First-principles data

r²SCAN run on tetragonal Hf4ZrRh in #123 finished: theoretical band gap = 0.00 eV
mTASK run on tetragonal Mn2CoIn in #99 finished: theoretical band gap = 0.00 eV
SOGGA run on orthorhombic RuTi3CN in #38, lattice fixed to that of HfTi3CN finished: theoretical band gap = 0.00 eV
OFR2 run on rhombohedral Nb3W3AlSn in #146 finished: theoretical band gap = 0.00 eV
DD-r2SCANH+SOC run on rhombohedral La2SeF2Cl2 in #166, uniaxial [1-100] strain of +2.4% finished: theoretical band gap = 4.55 eV
HSE run on Ta4Nb3 in R-3m finished: theoretical band gap = 0.00 eV
optB86b-vdW run on CrB-type NbB, [001], [010] shear strain component = +1.5% finished: theoretical band gap = 0.00 eV [experiment: unstrained NbB (Cmcm): band gap = 0 eV (a metal, no gap)]
GGA-PBEsol run on monoclinic Li3H3I2ClBr3 in #8, +1% (001) biaxial strain finished: theoretical band gap = 3.76 eV
HLE16 run on cubic BAs in F-43m, at 12 GPa finished: theoretical band gap = 1.77 eV [experiment: BAs (cubic (zinc blende), F-43m) at ambient pressure: band gap = 1.82 eV (single crystal, 300 K, UV-visible absorption)]
HSE run on trigonal InCdGaF6 in #149, +1.2% (0001) biaxial strain finished: theoretical band gap = 3.61 eV
GGA-PBEsol run on tetragonal Ti3Cu2 in #139, pressure: 8 GPa finished: theoretical band gap = 0.00 eV
DD-r2SCANH run on tetragonal ZnO in #108, -4.5% (110) biaxial strain finished: theoretical band gap = 3.35 eV [experiment: unstrained ZnO (wurtzite, P63mc): band gap = 3.38 eV]
DD-RSH-CAM+SOC run on tetragonal Cs3RbTe2 in #115, -0.75% (001) biaxial strain finished: theoretical band gap = 3.48 eV
r²SCAN run on orthorhombic Ba2InAlO5 in #74 finished: theoretical band gap = 2.44 eV
CAM-B3LYP run on beta-RuP4 in P-1 finished: theoretical band gap = 4.80 eV [experiment: band gap = 0.64 eV (h, triclinic, powder, 400 to 550 K, thermal gap, twice the resistivity activation energy, resistivity vs temperature)]
HSE run on monoclinic KZrSbO5 in #15, lattice fixed to that of KZrPO5 finished: theoretical band gap = 3.84 eV